DFT (PBEsol) gives v_N⁰ in willemite-II silicon nitride (#220) (28-atom host supercell) a calculated widest gap near the Fermi level of 1.847 eV and a calculated gap between filled and empty levels of 0.000 eV. As measured, undoped Si3N4 (amorphous) has a band gap of 5.0 eV (stoichiometric).

DFT (PBE) gives TaNbP₂ (#8) a volume of 16.0 Å³/atom.

DFT (PBE) gives AgSn₂ (110) (#139) (slab thickness = 4.6 Å) a surface energy of 0.34 J/m2.

DFT (r2SCAN) gives hcp zirconium (112̄0) (slab thickness = 8.1 Å) (remark: doubtful: it includes the strain energy of another functional's geometry) a surface energy of 1.75 J/m2. Experiment gives Zr (α (hcp), P63/mmc) a mean surface energy of 1.9 J/m².

DFT (PBEsol) predicts that ferroelectric lithium tantalate has a bulk modulus of 128 GPa. In the lab, it shows a bulk modulus of 126.36 GPa (trigonal, 298 K, adiabatic, Hill average of single-crystal elastic constants).

LAK predicts that v_Pt⁰ in SnPtS₂Se₂ (#156) (24-atom supercell, referenced to the pure elements) (remark: doubtful: it includes the strain energy of another functional's geometry) has a formation energy of 3.64 eV.

DFT (PBEsol) predicts that Hᵢ⁰ in NaAg₂ (#227) (24-atom host supercell) has a largest shift of a host atom of 0.091 Å.

DFT (PBEsol) predicts that Pᵢ⁰ in Al₃NP₂ (#21) (24-atom host supercell) has a largest shift of a host atom of 2.205 Å.

DFT (PBE) predicts that rhombohedral antimony (0001) (slab thickness = 11.0 Å) (remark: doubtful: it includes the strain energy of another functional's geometry) has a surface energy of 0.17 J/m2.

PBE+D3(BJ) predicts that v_S⁰ (site 1 of 2) in 4H-zinc sulfide (32-atom supercell, Zn-rich conditions) (remark: doubtful: it includes the strain energy of another functional's geometry) has a formation energy of 2.00 eV.

PBE0@PBE predicts that AlB2N3 (Imm2) has a calculated widest gap near the Fermi level of 5.055 eV and a calculated gap between filled and empty levels of 5.055 eV.

r²SCAN+rVV10 predicts that a sheet of 3R-WS2 (R3m) (4 layers) (remark: doubtful) has an electron affinity of 3.95 eV.

DFT (PBEsol) predicts that Na_Bi⁰ in NaBiS₂ (sodium bismuth sulfide) (#166) (28-atom host supercell) has a net spin moment of the cell of 0.009 μB and a largest spin moment on one atom of 0.000 μB.

DFT (LDA) gives diamond-cubic germanium a volume of 21.9 Å³/atom. In experiments on it, the volume is 22.64 Å³/atom (298 K, diffraction).

HSE06@PBE gives LiCa4GaAs4 (Cm) a calculated band gap of 0.80 eV.

optB88-vdW predicts that a freestanding sheet of In₂SeS (#156) (2 layers thick) has a calculated band gap of 1.00 eV.

DFT (PBEsol) predicts that Ta3ZrNb2N3 (Cm) has a density of states within about 0.4 eV of the Fermi level of 0.334 states/eV per atom and an energy of mixing from TaNbN and TaZrN in the P31m structure of -10.90 meV/atom.

rev-vdW-DF2 gives Te_Se⁰ in SnWS₂TeSe (#156) (24-atom host supercell) a density of states within about 0.4 eV of the Fermi level of 0.311 states/eV per atom.

PET-MAD-S 1.6+D3(BJ) (machine-learned potential) predicts that ZrS₂ (zirconium disulfide) (#14) has a formation energy of -1.85 eV/atom. When ZrS2 (P-3m1) is measured, the formation enthalpy is -135.3 kcal/mol, or -1.956 eV/atom (298 K).

hybrid DFT (HSE06) predicts that a freestanding sheet of BiSb₃Te₆ has a calculated widest gap near the Fermi level of 1.037 eV and a calculated gap between filled and empty levels of 1.037 eV.

DFT (r2SCAN) predicts that dhcp Al (P63/mmc) has a density of states within about 0.4 eV of the Fermi level of 0.377 states/eV per atom.

DFT (PBE) predicts that LiYGa₄ (112̄0) (#187) (slab thickness = 6.5 Å) has a work function of 4.17 eV.

RPBE predicts that v_C⁰ (next to 1 Si) in SnSiC₂ (#156) (32-atom supercell, referenced to the pure elements) (remark: doubtful: it includes the strain energy of another functional's geometry) has a formation energy of 0.51 eV.

DFT (PBEsol) gives a (100)-cut slab of Ni₂MnGa (~8 Å slab cut parallel to {110} of the tetragonal parent structure, with Sc occupying the outermost Mn sites) a work function of 3.91 eV.